First-principles data

formula	space group	case	experiment	theory	remark	result
tetragonal Sc2ZrGa2(101) slab	P4/mbm	t_film = 12.3 Å	-	r2SCAN+SOC	doubtful: it includes the strain energy of another functional's geometry	surface energy σ 1.5 J m⁻²
tetragonal AuAl8(001) slab	I4/mmm	t_film = 6.0 Å	-	PBEsol	-	surface energy σ 1.1 J m⁻²
hexagonal Sc3PdGa5	P-62m	lead substitutional on gallium (12-fold site), dopant: Pb, 10%	-	PBEsol	-	average DOS within approximately ±0.4 eV of the Fermi level 0.357 states/eV per atom
trigonal Pd7Cu4Ga	P-3m1	rhodium substitutional on palladium (next to 6 Cu and 8 Pd), on 1 of 21 sublattice sites	-	HSE06	doubtful: it includes the strain energy of another functional's geometry	ΔE_sub 1.1 eV
ZrNiGe	P4/nmm	(001) surface, 12.8 Å film	-	HSEsol	-	computed VBM–CBM gap 0.0 eV
orthorhombic CuGeO3	Pmma	-	optical gap 3.5 eV (roughly, at an unstated temperature, from the absorption edge)	LDA	not the ground state; doubtful	computed largest eigenvalue gap in the neighborhood of the Fermi level 0.393 eV
cubic IrCuAl2	Fm-3m	neutral iridium on the copper site, 32 atoms per supercell	-	r²SCAN	-	mean radial displacement of the defect's first coordination shell (positive outward) 0.014 angstrom; maximum host-atom displacement 0.029 angstrom
hexagonal Ca2Cu2PAs	P-6m2	neutral copper on the calcium site, 24 atoms per supercell	-	PBEsol	-	average DOS within approximately ±0.4 eV of the Fermi level 0.135 states/eV per atom
Ni3AgAl4	Im-3m	-	-	PET-OMat-S (machine-learned potential)	-	atomic volume 13 Å3/atom
trigonal bismuth sulfide	P31c	-	Bi2S3 (Pnma): electron mass 0.76 m_e (polycrystal, 3.4e+19 carriers per cm³, 295 K)	r²SCAN	-	electron effective mass 0.22 m₀
HfZr3Nb	-	film with its surfaces parallel to the (010) planes, film thickness ~14 Å, plane indexed on the ordered lattice, Ti replacing the outermost Zr atoms	-	HSE06	-	average DOS within approximately ±0.2 eV of the Fermi level 0.995 states/eV per atom
tetragonal TiNi2Al5	I4/mmm	neutral carbon interstitial defect, 32 atoms per supercell	-	r²SCAN	-	maximum host-atom displacement 0.106 angstrom